Calculated properties

Task: estimate the MACE-MPA-0 (machine-learned potential) result for CdHg2Se3 (cadmium mercury selenide) in C222.
Answer: polycrystalline shear modulus in the Voigt-Reuss-Hill approximation 12.92 GPa and E_VRH 34.90 GPa

Task: estimate the SevenNet-0 (machine-learned potential) result for AuInSeTe in R3m.
Answer: polycrystalline shear modulus in the Voigt-Reuss-Hill approximation 6.83 GPa, E_VRH 18.73 GPa, C11 47.80 GPa, C12 27.93 GPa, C13 12.56 GPa and C33 28.82 GPa

Task: estimate the PBE+D3(BJ) result for In3NAs2 in I-4m2.
Answer: polycrystalline shear modulus in the Voigt-Reuss-Hill approximation 26.59 GPa, E_VRH 70.61 GPa, C11 113.7 GPa, C12 39.84 GPa, C13 55.75 GPa and C33 85.54 GPa

Task: estimate the SevenNet-l3i5 (machine-learned potential) result for MgZn2S2Se in P3m1.
Answer: polycrystalline shear modulus in the Voigt-Reuss-Hill approximation 21.13 GPa, E_VRH 56.80 GPa, C11 96.44 GPa, C12 46.18 GPa, C13 39.22 GPa and C33 104.5 GPa

Experimentally, Mg3Bi2 (P-3m1) has a shear modulus of 13.4 GPa (resonant ultrasound spectroscopy) and a Young's modulus of 36 GPa (by resonant ultrasound spectroscopy).
Q: What does PBEsol+SOC give for alpha-magnesium bismuthide in P-3m1?
A: The polycrystalline shear modulus in the Voigt-Reuss-Hill approximation is 13.56 GPa, the E_VRH is 36.29 GPa, the C11 is 55.29 GPa, the C12 is 35.94 GPa, the C13 is 23.35 GPa and the C33 is 61.33 GPa.

Task: estimate the SevenNet-l3i5 (machine-learned potential) result for CdIn2GeO6 in P-6m2.
Answer: polycrystalline shear modulus in the Voigt-Reuss-Hill approximation 30.62 GPa, E_VRH 83.64 GPa, C11 189.2 GPa, C12 142.4 GPa, C13 71.40 GPa and C33 96.74 GPa

Task: estimate the SevenNet-0 (machine-learned potential) result for LaYTi2S6 in Fm-3m.
Answer: polycrystalline shear modulus in the Voigt-Reuss-Hill approximation 28.17 GPa, E_VRH 77.67 GPa, C11 191.6 GPa, C12 63.99 GPa and C44 15.11 GPa

Task: estimate the WC result for SrTe2 in I4/mcm.
Answer: polycrystalline shear modulus in the Voigt-Reuss-Hill approximation 20.02 GPa, E_VRH 51.18 GPa, C11 62.16 GPa, C12 42.70 GPa, C13 22.16 GPa and C33 54.24 GPa

Q: What does GFN1-xTB (tight binding) give for ordered AlP0.75As0.25 in Amm2?
A: The polycrystalline shear modulus in the Voigt-Reuss-Hill approximation is 36.03 GPa, the E_VRH is 92.15 GPa, the νH is 0.279, the empirically estimated Vickers hardness is 5.440 GPa, the polycrystalline P-wave velocity is 6.633 km s⁻¹ and the polycrystalline transverse sound velocity is 3.673 km s⁻¹.

Q: What does PET-MAD-S 1.6 (machine-learned potential) give for Lu4Bi3P (lutetium bismuth phosphide) in Pm-3m (fixed Lu4Sb3P cell)?
A: The polycrystalline shear modulus in the Voigt-Reuss-Hill approximation is 45.39 GPa, the E_VRH is 114.0 GPa, the C11 is 196.7 GPa, the C12 is 17.99 GPa, the C44 is 27.79 GPa and the νH is 0.255.

Task: estimate the MACE-MPA-0 (machine-learned potential) result for GePbC in P3m1.
Answer: polycrystalline shear modulus in the Voigt-Reuss-Hill approximation 10.96 GPa, E_VRH 30.91 GPa, C11 95.43 GPa, C12 41.68 GPa, C13 40.49 GPa and C33 81.89 GPa

Q: What does SevenNet-l3i5+D3(BJ) (machine-learned potential) give for ScInN2 in Fd-3m?
A: The polycrystalline shear modulus in the Voigt-Reuss-Hill approximation is 87.66 GPa, the E_VRH is 226.4 GPa, the frequency of the highest optical mode at Γ in the computed cell is 580.7 cm⁻¹, the energy difference ΔE with respect to the R-3m ordered configuration is 1.794 meV atom⁻¹, the νH is 0.291 and the polycrystalline P-wave velocity is 6.780 km s⁻¹.

Task: estimate the MACE-MPA-0 (machine-learned potential) result for HfZr2TiN4 (hafnium zirconium titanium nitride) in Pmm2.
Answer: polycrystalline shear modulus in the Voigt-Reuss-Hill approximation 132.8 GPa, E_VRH 340.9 GPa, νH 0.284, polycrystalline P-wave velocity 7.241 km s⁻¹, polycrystalline transverse sound velocity 3.979 km s⁻¹ and Debye characteristic temperature from elastic data 585.0 K

Task: estimate the MACE-MPA-0 (machine-learned potential) result for Ba2PSbO6 in Fm-3m.
Answer: polycrystalline shear modulus in the Voigt-Reuss-Hill approximation 48.45 GPa, E_VRH 129.2 GPa, C11 174.6 GPa, C12 106.6 GPa and C44 61.43 GPa

Q: What does PET-OMat-S (machine-learned potential) give for LuScNi4O8 in C2/m?
A: The polycrystalline shear modulus in the Voigt-Reuss-Hill approximation is 25.12 GPa and the E_VRH is 71.32 GPa.

Task: estimate the PET-OMat-S (machine-learned potential) result for TaWO5 (tantalum tungsten oxide) in Amm2.
Answer: polycrystalline shear modulus in the Voigt-Reuss-Hill approximation 74.49 GPa, E_VRH 198.7 GPa, νH 0.334, polycrystalline P-wave velocity 6.345 km s⁻¹, polycrystalline transverse sound velocity 3.168 km s⁻¹ and Debye characteristic temperature from elastic data 436.8 K